We ran PBEsol on monoclinic CuCo<sub>4</sub> (No. 8) and found that its formation energy is 0.09 eV/atom.
We ran LAK on hexagonal Ca<sub>2</sub>Ge (No. 194) (remark: doubtful: it includes the strain energy of another functional's geometry) and found that its formation energy is -0.53 eV/atom.
When trigonal AsAlN<sub>2</sub> (No. 156) is calculated with PBEsol, the formation energy is -0.27 eV/atom.
When monoclinic Mn<sub>2</sub>YO<sub>4</sub> (No. 15) is calculated with r²SCAN+rVV10 (remark: not the ground state; doubtful: it includes the strain energy of another functional's geometry), the formation energy is -2.67 eV/atom.
We ran SevenNet-0 (machine-learned potential) on trigonal AlCuCo (No. 156) and found that its formation energy is -0.08 eV/atom.
We ran LDA on monoclinic AlAuCl<sub>4</sub> (No. 12) (remark: doubtful: it includes the strain energy of another functional's geometry) and found that its formation energy is -1.07 eV/atom.
When rhombohedral SnMgCSe (No. 160) is calculated with PET-MAD-S 1.6 (machine-learned potential), the formation energy is 0.31 eV/atom.
When trigonal AgLaOTe (No. 156) is calculated with PBEsol (remark: doubtful: it includes the strain energy of another functional's geometry), the formation energy is -1.48 eV/atom.
We ran MACE-MPA-0+D3(BJ) (machine-learned potential) on tetragonal Zr<sub>2</sub>CaSr<sub>2</sub>O<sub>7</sub> (No. 107) and found that its formation energy is -3.34 eV/atom.
When orthorhombic PtPdS<sub>2</sub> (No. 47) (Pmmm order with 33% unlike pairs) is calculated with PBE, the formation energy is -0.40 eV/atom.
In experiments on Pt3Y (Pm-3m), the formation enthalpy is -347.6 kJ/mol (direct synthesis calorimetry). We ran PET-OMat-S (machine-learned potential) on AuCu3-type Pt<sub>3</sub>Y and found that its formation energy is -1.01 eV/atom.
Measurements on ZrTiO4 (Pbcn) find a formation enthalpy of -2024.1 kJ/mol (298 K). We ran SCAN on ZrTiO4 (P21/m) (remark: doubtful: it includes the strain energy of another functional's geometry) and found that its formation energy is -3.55 eV/atom.
When orthorhombic Nb<sub>2</sub>TaN<sub>3</sub> (No. 71) is calculated with r2SCAN, the formation energy is -1.11 eV/atom.
We ran PBEsol on monoclinic Hg<sub>2</sub>CdTe<sub>3</sub> (No. 8) and found that its formation energy is -0.24 eV/atom.
We ran r2SCAN on hexagonal Mg<sub>2</sub>PBr (No. 187) and found that its formation energy is -0.91 eV/atom.
When orthorhombic NbLaPb<sub>2</sub>O<sub>6</sub> (No. 25) is calculated with MACE-MPA-0 (machine-learned potential) (remark: doubtful: it includes the strain energy of another functional's geometry), the formation energy is -2.32 eV/atom.
We ran PBE+U on rhombohedral V<sub>3</sub>RbO<sub>6</sub>F (No. 148) and found that its formation energy is -2.47 eV/atom.
We ran PBEsol on monoclinic GaYO<sub>3</sub> (No. 12) and found that its formation energy is -2.70 eV/atom.
When monoclinic Pb<sub>3</sub>Si<sub>3</sub>N<sub>8</sub> (No. 5) is calculated with PBEsol, the formation energy is 0.00 eV/atom.
We ran PBE+D3(BJ) on β-Sn<sub>3</sub>N<sub>4</sub> (No. 176) (remark: doubtful: it includes the strain energy of another functional's geometry) and found that its formation energy is 0.23 eV/atom.
We ran r2SCAN on monoclinic Al<sub>2</sub>Ga<sub>2</sub>SiO<sub>8</sub> (No. 12) and found that its formation energy is -2.70 eV/atom.
We ran PBE on cubic Hf<sub>3</sub>GeO<sub>8</sub> (No. 221) (remark: doubtful: it includes the strain energy of another functional's geometry) and found that its formation energy is -2.81 eV/atom.
We ran PBE on tetragonal Ag<sub>2</sub>ClBr (No. 123) and found that its formation energy is -0.25 eV/atom.
When Ge3C (P-4m2) is calculated with revPBE, the formation energy is 0.54 eV/atom.